DFT results

At the GGA-PBEsol level, tetragonal Mg2SiGeP4 (I-4) (remark: doubtful) shows an average electronic part of the relative permittivity of 9.345 and an isotropically averaged refractive index n(λ → ∞) of 3.057.

According to LDA, tetragonal Hf2NbAg (P4/mmm) has a density of states within about 0.2 eV of the Fermi energy of 0.923 states/eV per atom and an average v_F of 3.833 10⁵ m/s.

At the vdW-DF-cx level, tetragonal Sc2HfCu (P4/mmm) (remark: without LO-TO splitting) shows a maximum zone-center phonon frequency (no LO-TO splitting) of 194 cm-1.

At the GGA-PBEsol level, rhombohedral LuInTe2 (R3m) shows a volume of 31.4 Å³/atom.

According to SevenNet-0 (machine-learned potential), Fe2CoSn3 (Cmmm) has a softest optical mode frequency at q = 0 (negative if unstable) of 53.88 cm-1.

At the PET-OMat-S (machine-learned potential) level, rhombohedral BeMg4SSe4 (R3m) (remark: without LO-TO splitting) shows a maximum zone-center phonon frequency (no LO-TO splitting) of 515 cm-1.

According to r²SCAN, rhombohedral HgZn4Se2Te3 (R3m) has an enthalpy of formation of -0.54 eV/atom.

At the optB86b-vdW level, HfO2 (P42/nmc) shows a volume of 11.0 Å³/atom. Experiment gives HfO2 (P21/c) a volume of 11.53 Å³/atom (diffraction).

According to r²SCAN, tetragonal YZrPb (P4/nmm) has a softest optical mode frequency at q = 0 (negative if unstable) of 62.78 cm-1.

At the CAM-B3LYP level, monoclinic Ga2AsSb (Cm) (+3% uniaxial strain along [100], other dimensions held) shows a calculated smallest direct gap of 2.767 eV. In the lab, unstrained GaAs0.5Sb0.5 (alloy, F-43m) shows a band gap of 0.81 eV.

At the PET-OMat-S+D3(BJ) (machine-learned potential) level, wurtzite CdSe (P63mc) shows a volume of 28.7 Å³/atom. Measurements on it find a volume of 28.05 Å³/atom (diffraction).

According to GGA-PBEsol, trigonal lithium aluminum selenide (LiAlSe2) (P-3m1) (remark: without LO-TO splitting) has a maximum zone-center phonon frequency (no LO-TO splitting) of 426 cm-1.